C5H7N2O3PZn (P21/c): calculated and measured properties

Volume: calculated: r²SCAN+rVV10 9.65 Å³/atom | lab: 10.29 Å³/atom (293 K, diffraction)